triclinic AuPbAsO₄ (space group P1̄) / DFT-HSE06 / theoretical band gap 3.19 eV
triclinic RbLi₂BiBr₃Cl₃ (space group P1), +1% biaxial strain in the (100) plane, other dimensions held / GW (G₀W₀@r2SCAN) / theoretical band gap 5.74 eV
orthorhombic Cu₂HgGeSe₂Te₂ (space group Fmm2), -0.8% biaxial strain in the (010) plane / DFT-HSE06 (remark: doubtful) / theoretical band gap 0.37 eV
BaCu2GeS4 (space group P3121), +1.6% biaxial strain in the (0001) plane, other dimensions held / TASK / theoretical band gap 1.80 eV [measured: unstrained BaCu2GeS4 (P3121): band gap 2.49 eV (UV-vis diffuse reflectance)]
monoclinic InAl₃N₃P (space group Pm), -2.25% biaxial strain in the (001) plane / DFT-HSE06 / theoretical band gap 0.62 eV
hexagonal TiRu₃ (space group P6₃/mmc), on the lattice of MoRu3 / DFT-HSE06 / theoretical band gap 0.00 eV
trigonal WRuN₂ (space group P3m1) / DFT-r2SCAN (remark: doubtful: it relaxed to a cell whose proportions differ from the given one's by over 8%) / theoretical band gap 0.00 eV
rhombohedral HgMg₃S₃Se (space group R3m) / DFT-HSE06 / theoretical band gap 2.12 eV
beta-selenium dioxide / rVV10 / theoretical band gap 3.35 eV
trigonal AlSiCN (space group P3m1), -1.2% biaxial strain in the (0001) plane / r2SCAN50 / theoretical band gap 6.90 eV
tetragonal Cs₂Na₂OAt₂ (space group I4/mmm) / DFT-HSE06 / theoretical band gap 2.36 eV
tetragonal LaGa₃Al (space group I4mm) / HISS / theoretical band gap 0.00 eV